Simulation summary

K2Cu(C2H3O2N3)2·4H2O (space group P21/c)
functional: r2SCAN
remark: the magnetic order is undecided
site magnetic moment (max.): 0.65 μ_B
magnetisation μ0M: 0.03 T
energy of the lowest non-ferromagnetic order relative to the ferromagnetic state: 0.0 meV per magnetic atom

Y5Nb2O12 (space group C2/m)
functional: HSE06
computed E_gap: 1.73 eV

dolomite-type MgSn(BO3)2
functional: a search for surface states (r²SCAN)
remark: may differ on a face or cut of like energy
computed surface Eg with a semi-local functional: 3.12 eV

CsPt2Te3 (space group R-3m), (0001) facet
functional: RPBE
remark: relaxed again to a c axis 11% longer than its try's
RPBE-calculated oxygen adsorption energy ΔE_O*: 1.748 eV
RPBE-calculated adsorption energy E_ads for OOH: 4.34 eV
O adsorption energy minus OOH adsorption energy (RPBE): -2.60 eV

Ti8CN4 (space group P-4m2), isolated W solute atom
functional: r2SCAN
dilute heat of solution of W: 1.40 eV
tungsten solution energy E_sol at saturation: 1.43 eV
lattice volume change per dissolved tungsten atom: -0.8 Å^3

Nb3SiC (space group Cmcm), B_i
functional: r2SCAN
B–host binding energy for a single guest atom: -1.86 eV
change in cell volume induced by one extra boron atom: 7.9 Å^3
difference in total cell magnetic moment (with minus without one interstitial B atom): 0.00 μ_B

NiCr2O4 (space group Imma)
functional: r²SCAN+U
average volume per atom: 10.3 Å^3/atom
observed: NiCr2O4 (I41/amd): volume 10.07 Å³/atom (diffraction)

Nd2NiRu (space group P2_1/m), (20-1) facet, spin polarization neglected
functional: r2SCAN
work function: 2.81 eV

Bi3O4Cl (space group C2/c)
functional: derived from a search for surface states (r²SCAN)
fraction of the bulk semilocal band gap retained at the surface: 98 %

Rb2AgVSe4 (space group Fddd)
functional: r2SCAN
r2SCAN-calculated ε_inf: 4.99

Tb3Au2In3 (space group P-62m)
functional: r2SCAN
average volume per atom: 24.3 Å^3/atom

perfluoropentacene (C22F14) (space group P21/c), B on C's site
functional: the study of a defect (r²SCAN+rVV10, against HSE06's band edges)
ΔHf of the defect at EF = E_VBM + Eg/2 in its most favorable growth limit: 2.05 eV

Bi3Ta12NbO36 (space group P1)
functional: r2SCAN
formation enthalpy: -2.80 eV per atom

Sr2Hf3O8 (space group C2/m)
functional: r2SCAN
average volume per atom: 15.2 Å^3/atom

Ta2O5 (space group Pmmn)
functional: r2SCAN
average volume per atom: 13.8 Å^3/atom
observed: Ta2O5 (Pmmm): volume 12.73 Å³/atom (diffraction)

Zn3Ta2O8 (space group C2/c)
functional: G0W0 with spin-orbit coupling
computed E_gap: 5.79 eV
observed: band gap 4.5 eV (powder, UV-Vis diffuse reflectance)

Ce2Mn2Co15 (space group R-3m)
functional: r2SCAN
net spin moment: 1.53 μB per atom

Ba2MgZr3O9 (space group P4/mmm)
functional: HSE06
computed E_gap: 3.93 eV

SrPt4As6 (space group C2/c)
functional: HSE06
computed min. direct gap: 0.53 eV

Mg2GeSiN4 (space group Pc)
functional: r2SCAN
D_calc: 3.82 g/cm³
ΔE vs. competing phases: 3 meV/atom
E_coh: 4.93 eV per atom

RaSrV4N8 (space group P-31m)
functional: HSE06
computed E_gap: 2.22 eV

chalcopyrite LiInSe2
functional: DD-RSH-CAM with spin-orbit coupling
computed energy by which the lowest direct gap exceeds the band gap with the DD-RSH-CAM functional: 0.00 eV

LaMg4Ni2 (space group P4_2/mnm)
functional: r2SCAN
average volume per atom: 20.0 Å^3/atom

BaPd3S4 (space group Pm-3n), neutral V_Pd
functional: r²SCAN+rVV10
change in total cell magnetization due to one vacancy: 0.00 μ_B